{"compound": "chalcopyrite ZnSiP2", "system": "P = 2.5 GPa", "method": "LDA", "calculated energy band gap [eV]": 1.20, "measured": "ZnSiP2 (I-42d) at ambient pressure: band gap 2.07 eV (experimental pseudodirect gap quoted from Landolt-Börnstein)"}
{"compound": "Lu2TiCo3", "space_group": "P2/m", "method": "PBEsol+DMFT", "calculated energy band gap [eV]": 0.00}